* body-centered cubic Ba, +3% isotropic strain within the (001) plane: mBEEF average volume per atom 68.9 A^3/atom; vs measured: unstrained Ba (Im-3m): volume = 63.44 Å³/atom (300 K, diffraction)
* chalcopyrite ZnSiP2: DFT (PBEsol) κl,avg (300 K) 26.44 W/(m K), phonon thermal conductivity κph in the plane normal to c at room temperature 25.34 W/(m K), c-axis lattice thermal conductivity at room temperature 28.63 W/(m K), orientation-averaged phonon thermal conductivity at room temperature for isotopically pure material 27.36 W/(m K)
* AgCuIn2Te4 [I-42m], -1% isotropic strain within the (001) plane: DFT (PBEsol) lowest zone-center optical phonon frequency (negative if imaginary) 36.05 1/cm
* Ag6TaNbS8 [P-4m2]: DFT (PBEsol) incompressibility 29 GPa
* Mg2CdZnSe4 [Cm]: HSE06 hybrid DFT theoretical bandgap energy 2.58 eV
* RaMgPH [P3m1]: rVV10+SOC (remark: without LO-TO splitting) highest Γ-point phonon frequency 1010 1/cm
* Pt2NiAl [P4/mmm]: MACE-MPA-0 (machine-learned potential) lowest zone-center optical phonon frequency (negative if imaginary) 95.71 1/cm
* In2Ga2AsP2Sb [P2], -1% isotropic strain within the (100) plane: r2SCAN meta-GGA lowest zone-center optical phonon frequency (negative if imaginary) 57.16 1/cm
* TaNb3Ga4 [Cm]: DFT (PBEsol) theoretical bandgap energy 0.00 eV
* La4Sc2O9 [P-3m1]: DFT (PBEsol) average volume per atom 14.3 A^3/atom
* B1 CsBr: DFT-LDA incompressibility 17 GPa; vs measured: CsBr (cubic, Pm-3m): bulk modulus = 16 GPa (293 K, polycrystalline average calculated from single-crystal elastic data)
* CaAu2Sn2 [I4/mmm]: DFT (PBEsol) average volume per atom 24.1 A^3/atom